DFT results

When HfZrSi2O8 (I-4m2) ((001) biaxial strain, ε∥ = -4.5%, ε⊥ = 0) is calculated with PBEsol, the mean distance to the nearest neighbour is 1.667 Å, the shortest distance from Si to its first shell of neighbours is 1.598 Å and the longest distance from Si to its first shell of neighbours is 1.599 Å.

We ran r2SCAN on NaBiTi2O6 (C2/m) (+1% equibiaxial strain in (100)) and found that its lattice constant a is 10.71 Å, its lattice constant b is 5.478 Å, its lattice constant c is 5.681 Å, its density is 4.551 g/cm³, its mean distance to the nearest neighbour is 1.945 Å and its shortest distance from Bi to its first shell of neighbours is 2.315 Å. Experiment gives unstrained Na0.5Bi0.5TiO3 (alloy, rhombohedral perovskite, R3c) a density of 6.01 g/cm³ (ceramic, X-ray density, powder XRD Rietveld).

We ran MACE-MPA-0 (machine-learned potential) on Ni3HgC (Pm-3m) (remark: without LO-TO splitting) and found that its top optical phonon is 415 cm⁻¹.

We ran PBEsol on SrCaPb2O6 (I-42m) (cell parameters taken from SrCaSn2O6) and found that its calculated smallest direct gap is 0.633 eV.

When Mn2IrCo (C2/m) (+2% equibiaxial strain in (001)) is calculated with PET-OMat-S (machine-learned potential) (remark: not the ground state), the energy relative to the unstrained cell is 4.723 meV/atom and the mean in-plane stress, positive in tension is 2.899 GPa.

We ran PBE on BaSrTi2O6 (Fm-3m) ([111] axis strained by -4.5%, remaining dimensions unchanged) and found that its hole mass (harmonic mean over directions) is 1.107 m_e.

We ran MS2 on Li2PbPBi (P4mm) and found that its density of states within about 0.2 eV of the Fermi level is 0.363 states/eV per atom.

When InGaAlP3 (P3m1) is calculated with PBE, the calculated smallest direct gap is 1.013 eV.

When SrZrNi4Si4 (P4mm) is calculated with PBEsol (remark: doubtful: it includes the strain energy of another functional's geometry), the energy of formation is -0.71 eV per atom.

We ran PBE on Au4In7Bi (Amm2) (+0.8% biaxial strain in the (100) plane) (remark: doubtful) and found that its energy relative to the unstrained cell is 0.721 meV/atom.

We ran PBEsol on Re3MoO12 (P4mm) (cell parameters taken from W3MoO12) and found that its density of states within about 0.4 eV of the Fermi level is 0.225 states/eV per atom.

When BiVO3 (P4mm) is calculated with PBE (remark: doubtful), the largest spin moment on one atom is 1.262 μB.

We ran MACE-MPA-0 (machine-learned potential) on TiNbO4 (P-4m2) and found that its volume is 10.8 Å³ per atom.

We ran PBE+D3(BJ) on HfZrS4 (P2/m) (remark: doubtful) and found that its mean electronic relative permittivity is 9.626 and its long-wavelength refractive index (mean over directions) is 3.103.

When 27R-SiC ([1-100] axis strained by +3.6%, remaining dimensions unchanged) is calculated with CHGNet 0.3.0 (machine-learned potential), the energy relative to the unstrained cell is 11.60 meV/atom and the uniaxial stress, positive in tension is 9.971 GPa.

When In3B5C (Amm2) is calculated with PBE, the density of states within about 0.2 eV of the Fermi level is 0.221 states/eV per atom.

We ran PBEsol on MnFe3Co4 (Cm) (+2.4% biaxial strain in the (001) plane) and found that its longest distance from Fe to its first shell of neighbours is 2.498 Å and its strain normal to the (001) plane is -1.786 %.

We ran PBEsol on anatase-type ZrO2 (I41/amd) (cell parameters taken from SnO2) and found that its lowest optical phonon at the zone centre (negative if imaginary) is 124.0 cm⁻¹.

We ran PBE+D3(BJ) on Hf3V2Se10 (P-3m1) (+3% biaxial strain in the (0001) plane) and found that its strain normal to the (0001) plane is -1.388 %.

We ran PET-OMat-S (machine-learned potential) on RuNi (R-3m) and found that its volume is 12.5 Å³ per atom.

We ran PBE+U on KSrMnO3 (Cmce) and found that its volume is 16.8 Å³ per atom.

We ran GW (G0W0 from LDA) on macedonite (PbTiO3) and found that its calculated band gap is 3.24 eV.

When Sc2Ru3Cu3C2 (Pmmm) is calculated with PBE, the density of states within about 0.2 eV of the Fermi level is 0.413 states/eV per atom and the energy relative to the P-4m2 order is 2.162 meV/atom.

When RuPdNi2Ge4 (Pm) is calculated with MACE-MPA-0 (machine-learned potential), the energy of formation is -0.32 eV per atom.

We ran PBE on rutile SnO2 (+2.4% equibiaxial strain in (110)) and found that its energy relative to the unstrained cell is 19.66 meV/atom and its mean in-plane stress, positive in tension is 9.937 GPa.

We ran GFN1-xTB (tight binding) on Ti2VC3 (Immm) (-0.5% biaxial strain in the (100) plane) and found that its volume is 9.2 Å³ per atom.

We ran PBE on B6As5N (P31m) and found that its hole mass (harmonic mean over directions) is 0.344 m_e.

We ran LDA on fcc Al and found that its volume is 15.6 Å³ per atom. In the lab, Al (Fm-3m) shows a volume of 16.60 Å³/atom (diffraction).

When FeCl2 (C2/m) ([010] axis strained uniaxially by +1%) is calculated with rev-vdW-DF2 (remark: not the ground state), the net moment is 0.00 μB per atom. Experimentally, unstrained FeCl2 (R-3m) has a saturation moment per atom of 1.467 μB (single crystal, in a saturating field, 4.2 K, saturation magnetisation above the metamagnetic transition).

When Ta2O5 (Cmmm) ([100] axis strained uniaxially by -0.8%) is calculated with GLLB-SC, the calculated smallest direct gap is 5.057 eV. In experiments on unstrained Ta2O5 (Amm2), the band gap is 4.0 eV (powder, diffuse reflectance).

We ran LDA on InGaN2 (P3m1) (-1% equibiaxial strain in (10-10)) and found that its energy relative to the unstrained cell is 2.618 meV/atom and its mean in-plane stress, positive in tension is -3.129 GPa.

When Zn3PAs (Cmme) is calculated with AM05, the energy of formation is 0.16 eV per atom.